mBJ predicts that Sn₆SiO₈ [P6₃mc, No. 186] (-2.4% equibiaxial strain in (0001)) has a mean electron effective mass of 0.37 m_e.
PET-MAD-S 1.6 (machine-learned potential) predicts that half-Heusler TiNiSi (remark: without LO-TO splitting) has a highest zone-center phonon frequency of 359 cm-1.
LDA predicts that PtMoS2Te2 [P3m1] has a volume of 20.2 Å³/atom.
PBE predicts that TiGe3O8 [C2/m] has a calculated smallest direct gap of 1.893 eV.
PBEsol predicts that CeZrNi4 [F-43m] (+2% uniaxial strain along [111]) has a density of states within about 0.2 eV of the Fermi level of 1.502 states/eV per atom, an energy relative to the unstrained cell of 3.088 meV/atom and a uniaxial stress, positive in tension of 3.568 GPa.
PW91 gives a sheet of VReSe2S2 a calculated band gap of 1.04 eV.
PBEsol predicts that Ta2TiVC4 [P2/m] (+1% biaxial strain in the (001) plane) has a longest distance from C to its first shell of neighbours of 2.210 Å and a strain normal to the (001) plane of -0.618 %.
LDA predicts that ordered Hf₀.₂₅Ti₀.₇₅Si [Pm, No. 6] (Pm ordering, 30% unlike pairs) (remark: doubtful: it includes the strain energy of another functional's geometry) has an energy relative to the P21/m order of -4.127 meV/atom.
PBE predicts that Ni₃CdGe₄O₈ [Pm, No. 6] (remark: not the ground state) has a density of 5.134 g/cm³, a mean distance to the nearest neighbour of 1.922 Å, a lattice constant a of 8.512 Å, a lattice constant b of 3.113 Å, a lattice constant c of 8.667 Å and a β of the conventional cell of 95.21 °.
PBEsol gives Ru₄Ir [Cm, No. 8] a shortest distance from Ir to its first shell of neighbours of 2.627 Å and a longest distance from Ir to its first shell of neighbours of 2.728 Å.
PBE predicts that Na3AsSe4 [P-421c] (remark: doubtful: it includes the strain energy of another functional's geometry) has a formation energy of -0.69 eV/atom.
PBE gives ordered Mg₀.₅Zn₀.₅S₀.₅Se₀.₅ [P3m1, No. 156] (+2% equibiaxial strain in (0001)) a lattice constant a of 4.119 Å, a lattice constant c of 26.11 Å, a density of 3.476 g/cm³, a mean distance to the nearest neighbour of 2.463 Å, a shortest distance from Mg to its first shell of neighbours of 2.462 Å and a longest distance from Mg to its first shell of neighbours of 2.595 Å.
PBE0@PBE predicts that ordered Hf₀.₅Zr₀.₅O₂ [Cmmm, No. 65] has a calculated smallest direct gap of 6.403 eV.
r2SCAN gives Au₉InSn₂ [P2, No. 3] (+3.6% equibiaxial strain in (001)) a longest distance from In to its first shell of neighbours of 3.235 Å and a strain normal to the (001) plane of -5.321 %.
PBEsol predicts that HfNbO₄ [R-3m, No. 166] (remark: doubtful: it includes the strain energy of another functional's geometry) has a formation energy of -2.97 eV/atom.
LDA gives SbVBr₈ [P2, No. 3] (-1.5% equibiaxial strain in (010)) a volume of 27.9 Å³/atom.
LDA gives Al3NP2 [P3m1] (+3% biaxial strain in the (0001) plane) an energy relative to the unstrained cell of 18.29 meV/atom and a mean in-plane stress, positive in tension of 5.696 GPa.
LAK predicts that Ti3VO8 [C2/m] (+1.5% biaxial strain in the (100) plane) has a net magnetic moment of 0.08 μB/atom.
PBEsol gives CsKMgS₂ [P-4m2, No. 115] a formation energy of -0.85 eV/atom.
PET-OMAD-S (machine-learned potential) predicts that ordered Ge₀.₂₅Si₀.₇₅ [R3m, No. 160] (at a pressure of 4 GPa) has a lowest optical phonon at the zone centre (negative if imaginary) of 75.33 cm⁻¹.
PBE predicts that ordered Zr₀.₅Ti₀.₅O₂ [P2₁2₁2, No. 18] (-0.5% equibiaxial strain in (010)) (remark: without LO-TO splitting) has a highest zone-center phonon frequency of 766 cm-1. Measurements on unstrained Zr0.5Ti0.5O2 (zirconium titanate, Zr/Ti disordered, Pbcn) find a highest zone-centre phonon of 790 cm⁻¹ (powder, Raman spectroscopy).
PET-OMat-S (machine-learned potential) gives NbMo₃ [Cmmm, No. 65] a volume of 16.4 Å³/atom.
PBE gives KLaSn₂O₆ [P4/mmm, No. 123] (+1.5% equibiaxial strain in (001)) a lattice constant a of 4.159 Å, a lattice constant c of 8.196 Å, a density of 5.990 g/cm³, a mean distance to the nearest neighbour of 2.223 Å, a shortest distance from Sn to its first shell of neighbours of 2.028 Å and a longest distance from Sn to its first shell of neighbours of 2.102 Å.
PW91 predicts that PtMn₃ [Pm-3m, No. 221] (remark: not the ground state) has a density of states within about 0.2 eV of the Fermi level of 1.124 states/eV per atom, a spin polarisation near the Fermi level of 13.94 % and a largest spin moment on one atom of 0.824 μB. As measured, PtMn3 (Pm-3m) has an ordered moment of 3 μB (for Mn, give or take 0.3, at 77 K, by neutron diffraction, on a powder).